Ba6PbO8 in Fm-3m, No. 225 by DFT-r2SCAN => bulk modulus B 75 GPa
Hf2TeO6 in P21/c by r²SCAN+D4 => bulk modulus B 115 GPa
Zr(TeO3)2 in Pa-3, No. 205 by r²SCAN+rVV10 => bulk modulus B 34 GPa
Mg2Cu in Fddd, No. 70 by DFT-r2SCAN => bulk modulus B 62 GPa
Nb3SiO6F6 in Im-3m, No. 229 by DFT-r2SCAN => bulk modulus B 167 GPa
CaHfZrN3 in P-3m1, No. 164 by DFT-r2SCAN => bulk modulus B 204 GPa
BaSn2Te3 in P-3m1, No. 164 by r²SCAN+rVV10 => bulk modulus B 41 GPa
KTaO2 in R3m by DFT-r2SCAN => bulk modulus B 160 GPa
Mg2RhPdIn2 in P-4m2, No. 115 by DFT-r2SCAN => bulk modulus B 88 GPa
ordered ZnZr0.5Ti0.5N2 in Pc, No. 7 by DFT-r2SCAN => bulk modulus B 185 GPa
zinc-blende CdTe in F-43m by r²SCAN+rVV10 => bulk modulus B 42 GPa; vs experiment: bulk modulus = 42.9 GPa
Li2LuCu2Te4 in P-3m1, No. 164 by r²SCAN+D4 => bulk modulus B 39 GPa
MgFe2PdO6 in Pna21 by r²SCAN+U => bulk modulus B 141 GPa
Ca2MgTe3 in P-3m1, No. 164 by r²SCAN+rVV10 => bulk modulus B 45 GPa
ScAsS in P-3m1, No. 164 by DFT-r2SCAN => bulk modulus B 27 GPa
orthorhombic MgSiN2 by DFT-r2SCAN => bulk modulus B 186 GPa; vs experiment: bulk modulus = 184 GPa (powder)